Calculated properties

ordered In0.5Al0.5P [P3m1, #156], +0.5% biaxial strain in the (0001) plane; HSE06@PBE; calculated E_gap 2.00 eV [experimental value: In0.5Al0.5P (zincblende random alloy, F-43m): smallest direct gap 2.6 eV (film, low-temperature optical absorption)]
Sc2In2Al3N7 [R3m, #160], -3% biaxial strain in the (0001) plane, other dimensions held; r²SCAN; hole effective mass m_h* harmonically averaged over directions 0.629 m₀; strain energy E_s 37.09 meV atom⁻¹; mean in-plane stress (negative in compression) -19.83 GPa
rock-salt LaSe [Fm-3m], at 3 GPa; PET-OMat-S (machine-learned potential) (remark: without LO-TO splitting); ω_max(Γ) 190 1/cm
In2GaTe2S2 [Pm, #6], +3% uniaxial strain along [100], other dimensions held; PBE+D3(BJ); calculated E_gap 0.00 eV